{"formula": "Ga2S3", "sg": "No. 160", "xc": "rev-vdW-DF2", "formation energy [eV/atom]": -0.65, "observed": "Ga2S3 (Cc): formation enthalpy -516 kJ/mol, or -1.07 eV/atom (298 K, thermochemical tables)"}
{"formula": "RhPrS3", "sg": "No. 62", "xc": "DFT-r2SCAN", "formation energy [eV/atom]": -1.40}
{"formula": "AgCu5Ca4", "sg": "No. 12", "xc": "DFT-r2SCAN", "formation energy [eV/atom]": -0.12}
{"formula": "Pt4NiCo4", "sg": "No. 12", "xc": "DFT-r2SCAN", "formation energy [eV/atom]": -0.07}
{"formula": "SnHf2", "sg": "No. 12", "xc": "DFT-r2SCAN", "formation energy [eV/atom]": -0.36}
{"formula": "Al6AsP5", "sg": "No. 8", "xc": "r2SCAN+rVV10", "formation energy [eV/atom]": -0.71}
{"formula": "Al7Ru8Ta2Ti", "sg": "No. 65", "xc": "DFT-r2SCAN", "formation energy [eV/atom]": -0.82}
{"formula": "Ni3In2Si3O12", "sg": "Pnma", "xc": "DFT-r2SCAN", "formation energy [eV/atom]": -2.15}